Crystal	Space group	System	Functional	Remark	Result	experimental value
TiVN	P2₁/c	(001) facet, 8.6 Å thick film	DFT (PBEsol)	-	density of states within about 0.2 eV of the Fermi level 0.786 states/eV per atom	-
HfZrS2Se2	C2/m	sheet, 2 layers	rVV10	doubtful: the result may have an error that comes from the set-up or the analysis	electron effective mass 0.62 m_e	-
CdZn₄SeTe₄	Cm	antimony-for-cadmium substitution, 1-in-5 replacement	HSE06 hybrid DFT	doubtful	calculated widest gap near the Fermi level 0.961 eV	-
Mg₄La₂PtLi	Pm	-	HSEsol	-	density of states within about 0.4 eV of the Fermi level 0.510 states/eV per atom	-
Mg₃HfPd₄	P4/mmm	neutral magnesium on the palladium site (next to 8 Mg and 6 Pd), periodic cell with 32 atoms	BEEF-vdW	-	density of states within about 0.4 eV of the Fermi level 0.496 states/eV per atom	-
Mg₂PdSn₂	I4₁/amd	-	MACE-MPA-0 (machine-learned potential)	-	formation energy -0.40 eV/atom	-
SrAg₃Ga₂	C2/m	(110) facet, 8.2 Å thick film	HSEsol	-	calculated band gap 0.00 eV	-
HfPt₂Se₃Te₃	Cm	-	r²SCAN+D3(BJ)	-	formation energy -0.70 eV/atom	-
TaW₂MoS₈	Cm	phosphorus-for-sulfur substitution (site 1 of 8), 1-in-32 replacement	rVV10	doubtful: it relaxed to a cell whose proportions differ from the given one's by over 8%	substitution energy 1.76 eV	-
BaVNiP2	I-4m2	-	DFT (PBEsol)	-	volume 18.7 Å³/atom	-
ordered Sn₀.₂₅Ge₀.₅₆₂₅Si₀.₁₈₇₅	P1	neutral silicon-site vacancy (next to 3 Ge and 1 Sn), pure-element reservoirs, 32-atom supercell	MACE-MPA-0 (machine-learned potential)	-	formation energy 0.90 eV	-
Sc₄BBrCl₄	C2/m	neutral boron on the chlorine site (4-fold site), periodic cell with 30 atoms	HSE06 hybrid DFT	-	density of states within about 0.4 eV of the Fermi level 0.251 states/eV per atom	-
SnPt7Al4	Cm	middle pair	DFT (PBEsol)	-	density of states within about 0.4 eV of the Fermi level 0.327 states/eV per atom	-
Ca2CrNbO6	P21/c	(010) surface, 5.5 Å film	r²SCAN+rVV10	not the ground state	electron affinity 2.64 eV	-
SrFeB	P4/nmm	(100) facet, 3.7 Å thick film	optB88-vdW	doubtful	magnetic moment 0.00 μB/atom	-
silicon diselenide (SiSe₂)	P4̄m2	free-standing 2D crystal, 1-layer	HSE06+D3	-	mean distance to the nearest neighbour 2.294 Å; height between the outermost atoms 2.905 Å; lattice constant a 3.551 Å	-
Y₂HfP₃	P3̄m1	strontium-for-yttrium substitution, 1-in-8 replacement	MACE-MPA-0 (machine-learned potential)	-	substitution energy 1.51 eV	-
Zn5S2SeTe2	I-4m2	-	DFT (PBEsol)	-	bulk modulus 63 GPa	-
BaFeP	P4/nmm	(100) facet, 11.4 Å thick film	DFT (PBEsol)	-	density of states within about 0.2 eV of the Fermi level 1.004 states/eV per atom	-
MgZnSeTe	R3m	antimony-for-selenium substitution, 1-in-7 replacement	DFT (PBEsol)	-	substitution energy 3.05 eV	-
CdZn₃S₂Se₂	Pm	-	evGW0@r²SCAN	-	calculated widest gap near the Fermi level 2.571 eV; calculated gap between filled and empty levels 2.571 eV	-
NbWTi₂C₄	R3̄m	neutral niobium-site vacancy, periodic cell with 32 atoms	r2SCAN meta-GGA	-	density of states within about 0.4 eV of the Fermi level 0.275 states/eV per atom	-
NbRu₂Ni	P4/mmm	zirconium-for-niobium substitution, 1-in-8 replacement	r²SCAN+SOC	-	density of states within about 0.4 eV of the Fermi level 0.800 states/eV per atom	-
Ti2Mo2Ru	I4/mmm	(110) surface, 6.5 Å film	HSE06 hybrid DFT	-	calculated band gap 0.00 eV	-
Y₆ZnTe₃S₂	C2/m	neutral tellurium on the yttrium site (site 2 of 2), pure-element reservoirs, 36-atom supercell	r2SCAN meta-GGA	-	formation energy 1.67 eV	-
wurtzite GaN	P63mc	Sc substituting for Ga, 1 in 18	DFT (PBEsol)	-	calculated widest gap near the Fermi level 2.061 eV; calculated gap between filled and empty levels 2.061 eV	undoped GaN (wurtzite, P63mc): band gap 3.51 eV (2 K)
Ba₄Au₅Ge₃	Cm	neutral barium-site vacancy (next to 6 Au, 1 Ba and 6 Ge), periodic cell with 36 atoms	optB88-vdW	-	density of states within about 0.4 eV of the Fermi level 0.421 states/eV per atom	-
Ba2As	Pnma	-	r²SCAN+SOC	-	density of states within about 0.4 eV of the Fermi level 0.666 states/eV per atom	-
Fe₃AlGe	R3̄m	(101̄1) facet, 8.4 Å thick film	HSE06 hybrid DFT	doubtful	work function 4.33 eV	-
HfMoN₂	P312	bismuth-for-molybdenum substitution (site 3 of 3), 1-in-9 replacement	DFT (PBEsol)	-	density of states within about 0.4 eV of the Fermi level 0.337 states/eV per atom	-
zinc tellurite (ZnTeO₃)	Pnma	-	r²SCAN+rVV10	-	formation energy -1.33 eV/atom	ZnTeO3 (Pbca): formation enthalpy -717.4 kJ/mol (crystalline)
Zr₅NbC₅	C2/m	(100) facet, 9.8 Å thick film	HSE06 hybrid DFT	-	density of states within about 0.2 eV of the Fermi level 0.293 states/eV per atom	-